Calculated properties

## L12 CrPd₃
GGA-PBEsol results
remark: not the ground state
net magnetic moment: 0.65 μB per atom

## hcp nickel in P6₃/mmc, #194, +3% shear, axes [11̄00] and [112̄0]
HSE12 results
net magnetic moment: 0.98 μB per atom
experiment: unstrained Ni (fcc, Fm-3m): saturation moment per atom 0.606 μB (0 K)

## intermetallic VFe₄Pd in F4̄3m, #216
GGA-PBEsol results
remark: doubtful
net magnetic moment: 0.96 μB per atom

## potassium hexafluoroiridate(V) in R3̄m, #166
Hartree-Fock results
net magnetic moment: 0.25 μB per atom

## LaNiO₂ (lanthanum nickel oxide) in P4/mmm, #123, ε_biax = -2% in the (100) plane
r²SCAN results
net magnetic moment: 0.23 μB per atom

## intermetallic FeRh₃Al₂ in P4/mmm, #123, uniaxial [100] strain of +3%, laterally clamped
PBEsol+SOC results
net magnetic moment: 0.69 μB per atom

## LaMn₂Si₂ (lanthanum manganese silicide) in I4/mmm, #139
mBEEF results
net magnetic moment: 1.52 μB per atom
experiment: net moment 0.688 μB/atom (give or take 0.08, the ferromagnetic component of a canted order, at 3 K, by neutron diffraction, on a powder)

## intermetallic MnIr₃ in P4/mmm, #123, (110) biaxial strain, ε∥ = +2.25%, ε⊥ = 0
WC results
remark: not the ground state
net magnetic moment: 0.00 μB per atom

## MoVTe₄ (molybdenum vanadium telluride) in P6̄m2, #187
rVV10 results
net magnetic moment: 0.16 μB per atom

## BeMn4Se2Te3 in Cm
r²SCAN results
remark: not the ground state
net magnetic moment: 2.00 μB per atom

## wolframite-type NiMoO4 in P2/c, -1% biaxial strain in the (001) plane
HSE06 results
remark: not the ground state
net magnetic moment: 0.33 μB per atom

## intermetallic MnAu₂Ga in Fm3̄m, #225
LDA results
net magnetic moment: 0.97 μB per atom

## VTiS₃Se in P3m1, #156
LDA results
net magnetic moment: 0.00 μB per atom

## intermetallic Co₂MnAl in P4/mmm, #123
LAK results
net magnetic moment: 1.03 μB per atom
experiment: Co2MnAl (L2_1 Heusler, Fm-3m): saturation moment per atom 1.01 μB

## intermetallic MnPt₈ in I4/mmm, #139, +6.75% shear, axes [100] and [001]
GGA-PBEsol results
net magnetic moment: 0.48 μB per atom

## MoN₂F₄ in P1̄, #2, uniaxial [100] strain of +1.6%, laterally clamped
HISS results
net magnetic moment: 0.29 μB per atom